Computed values

Sr3Sc4O9 in #146; HSE06 hybrid DFT; calculated band gap 5.40 eV
stannite Cu2CdSiTe4 in #121; HSE06 hybrid DFT; calculated band gap 1.28 eV
Pt3Cd2In2 in #166; r2SCAN meta-GGA; calculated band gap 0.00 eV
Ca2Al2O5 in Ima2; HSE06 hybrid DFT; calculated band gap 5.34 eV
Sr4LaO(BO3)3 in #8; HSE06 hybrid DFT; calculated band gap 5.72 eV
Nd2O2(CO3) in Cmcm; HSE06 hybrid DFT (remark: 4f levels left out); calculated band gap 5.57 eV
RaPtS2 in #63; r2SCAN+U; calculated band gap 0.43 eV
germanium monoselenide (GeSe) in #63; r2SCAN+rVV10; calculated band gap 0.00 eV [measured: GeSe (orthorhombic, Pnma): band gap = 1.16 eV]
lithium gallium oxide (LiGaO2) in #33; an optimally tuned hybrid with spin-orbit coupling; calculated band gap 6.42 eV [measured: band gap = 5.6 eV (powder, optical band gap)]
Hg2BeTe3 in #9; HSE06 hybrid DFT; calculated band gap 1.17 eV
NiTaO4 in P2/c; r2SCAN meta-GGA; calculated band gap 0.14 eV
Cs2CeO3 in #36; DD-r2SCANH with spin-orbit coupling; calculated band gap 5.26 eV